Computed values

- TiTaCo2Si2 (Amm2), -3.6% biaxial strain in the (010) plane: DFT-r2SCAN volume per atom 13 A^3/atom
- RuSi (P21/c): MS1 volume per atom 13 A^3/atom
- RbN3 (P4/mmm): PET-OMat-S (machine-learned potential) volume per atom 21 A^3/atom
- L11 PtCu (R-3m): DFT-r2SCAN volume per atom 14 A^3/atom
- InS (Pnnm), -1.6% biaxial strain in the (001) plane: PET-MAD-S 1.6+D3(BJ) (machine-learned potential) volume per atom 23 A^3/atom [experiment: unstrained InS (Pnnm): volume = 23.29 Å³/atom (diffraction)]
- YAg2Zn2 (I4/mmm): SG4 volume per atom 19 A^3/atom
- InGa2N3 (Imm2): PET-MAD-S 1.6 (machine-learned potential) volume per atom 13 A^3/atom
- CaHgF4 (P4/mmm): PET-MAD-S 1.6 (machine-learned potential) volume per atom 14 A^3/atom